DFT results

When OSZr in P-4m2 (at p = 10 GPa) is calculated with LDA, the theoretical minimum direct band gap is 2.023 eV.

We ran GFN1-xTB (tight binding) on hexagonal-diamond Ge in P63/mmc (+2.4% equibiaxial strain in (10-10)) (remark: without LO-TO splitting) and found that its ω_max(Γ) is 227 cm⁻¹. As measured, unstrained Ge (4-layer polytype, P63/mmc) has a highest zone-centre phonon of 299 cm⁻¹ (powder, Raman).

We ran LDA on PtSi2Zr in Pmn21 (-1.5% equibiaxial strain in (001)) and found that its theoretical band gap Eg is 0.0 eV.

When antiperovskite CGaMn3 in Pm-3m (AFM, alternating (111) planes) is calculated with r²SCAN (remark: doubtful: it includes the strain energy of another functional's geometry), the energy difference ΔE with respect to the ferromagnetically initialised state is -27.00 meV per Mn atom.

We ran HSE06 on cristobalite-type BAsO4 in I-4 and found that its theoretical minimum direct band gap is 6.742 eV.

We ran MACE-MPA-0 (machine-learned potential) on C4HfTa2W in R3m and found that its Voigt–Reuss–Hill shear modulus is 198.4 GPa, its Hill-averaged Young's modulus is 503.1 GPa, its elastic modulus C11 is 612.7 GPa, its elastic modulus C12 is 218.5 GPa, its elastic modulus C13 is 251.6 GPa and its elastic modulus C33 is 579.5 GPa.

When Mo3Se2Te6W in Imm2 is calculated with rVV10, the formation energy is -0.2 eV atom⁻¹.

When Pt2YZr in Amm2 is calculated with SevenNet-0 (machine-learned potential), the bulk modulus B0 is 120 GPa.

We ran PBEsol on AsCd2I in R-3m (-1% equibiaxial strain in (10-10)) and found that its lattice parameter along the a axis is 4.162 angstrom, its lattice constant c is 20.80 angstrom, its calculated density is 6.881 g/cm³, its mean distance to the closest neighbouring atom is 2.849 angstrom, its shortest I nearest-neighbour distance is 3.179 angstrom and its maximum first-shell bond length around iodine is 3.237 angstrom.

We ran PBE on N11Sn6Y3 in P4bm and found that its theoretical band gap Eg is 1.0 eV.

When Pb4SSe2Te in R3m (+1% equibiaxial strain in (0001)) is calculated with PBE, the strain perpendicular to the (0001) plane is -1.022 %.

We ran PET-OMat-S (machine-learned potential) on NiCu2Al6 in P-3m1 and found that its Voigt–Reuss–Hill shear modulus is 39.58 GPa, its Hill-averaged Young's modulus is 104.4 GPa, its elastic modulus C11 is 149.6 GPa, its elastic modulus C12 is 70.72 GPa, its elastic modulus C13 is 68.21 GPa and its elastic modulus C33 is 154.4 GPa.